Calculated properties

## Mn3Co2Si3 in P63/mcm
r²SCAN+rVV10 results
net magnetization: 1.29 Bohr magnetons per atom

## LiFe₂O₃ in C2/m
r²SCAN+U results
net magnetization: 0.00 Bohr magnetons per atom

## VO in P6₃/mmc
PBEsol+U results
phonon frequency with the largest IR intensity: 496 cm^-1
integrated intensity of the strongest infrared band: 521 km/mol per formula unit
total IR intensity per unit volume: 47.43 km/mol per Å³
strongest IR peak intensity normalized to the sum of all IR intensities: 56 %
ω_max(Γ) without LO-TO splitting: 511 cm^-1

## K₂AgAuI₆ in C2/m
r²SCAN+rVV10 results
crystal density: 4.96 g/cm3
formation energy with respect to competing phases: 11 meV per atom
cohesive energy Ec: 2.51 eV atom⁻¹

## GdPt₂Sn in P6₃/mmc
GGA-PBE results
crystal density: 13.23 g/cm3
formation energy with respect to competing phases: -11 meV per atom
cohesive energy Ec: 5.45 eV atom⁻¹
DOS at the Fermi level: 0.50 per eV per atom

## CaLaI4 in Imma, no spin
r²SCAN+rVV10 results
V/N: 40.5 A^3/atom

## LiCoPO4 in Cc
r²SCAN+U results
largest local moment: 2.54 μB
magnetization: 0.00 T
energy of the lowest non-ferromagnetic order relative to the ferromagnetic state: -1 meV per magnetic atom
observed: LiCoPO4 (olivine, Pnma): ordered moment = 3.35 μB (for Co); LiCoPO4 (olivine, orthorhombic, Pnma): saturation moment per atom = 0.5143 μB (along b, pulsed-field magnetization)

## LaRhGe₃ in I4mm
r²SCAN results
crystal density: 7.69 g/cm3
formation energy with respect to competing phases: -55 meV per atom
cohesive energy Ec: 5.00 eV atom⁻¹
DOS at the Fermi level: 0.32 per eV per atom

## LaPS in P2₁/m
GGA-PBE results
crystal density: 4.80 g/cm3
formation energy with respect to competing phases: -62 meV per atom
cohesive energy Ec: 5.26 eV atom⁻¹

## ScHCl₂ in P6₃/mmc
derived from G0W0 with the Bethe-Salpeter equation (from r²SCAN) results
calculated optical bandgap mismatch relative to a target of 4.4 eV: 0.02 eV

## LaB₃O₆ in P2₁
HSE results
calculated Eg: 7.22 eV

## GdTcO4I2 in I-4m2
r²SCAN+rVV10 results
net magnetization: 0.00 Bohr magnetons per atom

## RbTl₂GaF₆ in Fm3̄m
r²SCAN results
V/N: 18.1 A^3/atom

## ScZrGa2 in I41md
GGA-PBE results
formation energy: -0.60 eV atom⁻¹

## NaLiB₂O₄ in P2₁/c
HSE results
calculated Eg: 7.12 eV

## AlAsO₃ in R3̄
r²SCAN+D4 results
net magnetization: 0.00 Bohr magnetons per atom

## post-perovskite CaPtO₃
HSE results
net magnetization: 0.00 Bohr magnetons per atom

## Mn2Ni2Al in I4/mmm
r²SCAN results
crystal density: 6.82 g/cm3
cohesive energy Ec: 4.26 eV atom⁻¹
DOS at the Fermi level: 0.453 per eV per atom

## CuMgTeSe₃ in P2₁
r²SCAN results
formation energy: -0.48 eV atom⁻¹

## Na2SrP4O12 in P4/nbm
DD-r²SCANH with spin-orbit coupling results
calculated Eg: 10.06 eV

## Pt₃Ga in Imma
GGA-PBE results
crystal density: 17.72 g/cm3
formation energy with respect to competing phases: 8 meV per atom
cohesive energy Ec: 5.25 eV atom⁻¹
DOS at the Fermi level: 0.64 per eV per atom

## ullmannite-type IrSbSe in P2₁3
r²SCAN results
bulk modulus K: 142 GPa

## SrNiPt₃B in P6/mmm
r²SCAN results
V/N: 15.9 A^3/atom

## K₂Cd₃Te₄ in Ibam
r²SCAN+rVV10 results
V/N: 34.8 A^3/atom

## HgMnF₆ in R3̄
r²SCAN+U results
largest local moment: 2.51 μB
magnetization: 0.33 T
energy of the lowest non-ferromagnetic order relative to the ferromagnetic state: 1 meV per magnetic atom

## SrNi₄ZnSi₃ in Cmcm
r²SCAN results
net magnetization: 0.00 Bohr magnetons per atom

## Cs₂HfBr₆ in P6₃mc
r²SCAN+rVV10 results
crystal density: 4.94 g/cm3
formation energy with respect to competing phases: 8 meV per atom
cohesive energy Ec: 3.82 eV atom⁻¹

## Sr₂Au₂ZnAs in Pmma
r²SCAN results
net magnetization: 0.00 Bohr magnetons per atom

## RbTl₂SbF₆ in P1
HSE results
calculated Eg: 4.77 eV

## MnPd2F6 in P42/mnm
HSE results
calculated Eg: 2.64 eV

## chalcopyrite AgGaSe2 in I-42d
r²SCAN+rVV10 results
crystal density: 5.69 g/cm3
formation energy with respect to competing phases: -28 meV per atom
cohesive energy Ec: 3.42 eV atom⁻¹
observed: density = 5.71 g/cm³ (single crystal), cohesive energy = 3.651 eV per atom (mass spectrometry)

## BiCd₂VO₆ in Cmc2₁
r²SCAN results
shear modulus: 31.6 GPa
modulus of elasticity in tension: 86 GPa